Computed values

According to WC, TiPdSi (110) (space group F-43m) (film thickness 10.3 Å) (remark: doubtful: it includes the strain energy of another functional's geometry) has a surface energy of 2.31 J/m².
At the SevenNet-0 (machine-learned potential) level, Ta2VCo6Ni3 (space group R3m) shows a transverse speed of sound in a polycrystal of 2.283 km/s and an elastic Debye temperature of 337.2 K.
At the DFT (PBE) level, TlBiSSe (100) (space group C2/m) (film thickness 15.1 Å) shows a calculated band gap of 0.79 eV. When bulk TlBiSSe (trigonal layered, hexagonal setting, S/Se disordered, R-3m) is measured, the band gap is 0.03 eV (2 K, infrared magneto-transmission).
At the DFT (PBE) level, TaNbAsP (010) (space group Imm2) (film thickness 6.9 Å) shows a mean distance to the nearest neighbour of 2.520 Å, a distance between the film's outermost nuclei of 5.631 Å and a shortest distance between two atoms of 2.486 Å.
At the PBE+D3(BJ) level, neutral Bi_Se (3-fold site) in Bi3Te2Se (space group P3m1) (36 atoms per supercell, pure elements as reference) shows a formation energy of 0.91 eV.
According to PBE+D3(BJ), B2 AuMg (110) (film thickness 18.4 Å) (remark: doubtful: it includes the strain energy of another functional's geometry) has a surface energy of 1.35 J/m².
According to DFT (PBE), HfGeTe4 (space group Cmc21) has a volume of 31.5 Å³ per atom. When it is measured, the volume is 29.03 Å³/atom (290 K, diffraction).
At the DFT (PBEsol) level, the (001) surface of PtGa (space group P213) (5.0 Å film) shows a density of states within about 0.2 eV of the Fermi level of 0.452 states/eV per atom.
According to DFT-LDA, a free-standing 2D crystal of Bi3SbTe6 (space group Cm) (2 monolayers) (remark: doubtful) has an ionization energy of 5.32 eV.
According to DFT (PBEsol), a (001)-cut slab of tantalum disilicide (TaSi2) (roughly 8 angstroms thick) has a lattice constant a of 3.256 Å, a mean distance to the nearest neighbour of 2.551 Å and a height between the outermost atoms of 6.355 Å.
According to DFT-LDA, the (001) surface of C11b NbSi2 (space group I4/mmm) (16.3 Å film) has a surface energy of 1.96 J/m².
At the DFT (r2SCAN) level, AgZn2InSe4 (space group Fmm2) shows a calculated band gap of 0.94 eV.
At the DFT (PBEsol) level, a (10-10)-oriented surface of cobalt monoaluminide (CoAl) (space group R-3m) (film thickness 5.4 Å) shows a density of states within about 0.2 eV of the Fermi level of 0.911 states/eV per atom, a spin polarisation near the Fermi level of -27.75 % and a largest spin moment on one atom of 1.358 μB.
According to hybrid DFT (HSE06), neutral V_Br (site 2 of 3) in cesium aluminum bromide (CsAlBr4) (space group Pnma) (24-atom host supercell) has a calculated widest gap near the Fermi level of 2.412 eV, a calculated gap between filled and empty levels of 2.060 eV, a net spin moment of the cell of 1 μB and a largest spin moment on one atom of 0.225 μB.
According to DFT (r2SCAN), Ga3N2As (space group P3m1) has a density of states within about 0.4 eV of the Fermi level of 0.090 states/eV per atom.
At the DFT (PBE) level, Ga substituting for Si (site 2 of 3) in Ge3Si3C2 (space group P3m1) (1 in 12) (remark: doubtful: it includes the strain energy of another functional's geometry) shows a substitution energy of -1.08 eV.
At the MACE-MPA-0 (machine-learned potential) level, Tl3GaAl4 (space group R-3m) shows a formation energy of 0.27 eV per atom.
According to MACE-MPA-0+D3(BJ) (machine-learned potential), YScIn2N4 (space group C2/m) has a bulk modulus of 156 GPa.
At the PBE+D3(BJ) level, a sheet of SbGaSe2Te (space group R3m) (2 layers) (remark: doubtful) shows a work function of 4.13 eV.
According to MACE-MPA-0 (machine-learned potential), Sc3BiO4Se2 (space group Amm2) has a volume of 16.1 Å³ per atom.
At the DFT (PBE) level, Hf2TiN3 (space group Immm) shows a density of states within about 0.4 eV of the Fermi level of 0.383 states/eV per atom.
According to DFT (PBE), SnGeSTe (010) (space group Cm) (film thickness 8.4 Å) has an ionization energy of 4.74 eV.
At the PBEsol+D3 level, a (11-20)-cut slab of KO3Br (~12 Å thick, outermost O replaced by Se) shows a calculated band gap of 2.31 eV.
At the DFT (PBEsol) level, LuGaO3 (001) (space group C2/m) (film thickness 11.9 Å) shows a mean distance to the nearest neighbour of 1.899 Å, a distance between the film's outermost nuclei of 10.74 Å and a shortest distance between two atoms of 1.791 Å.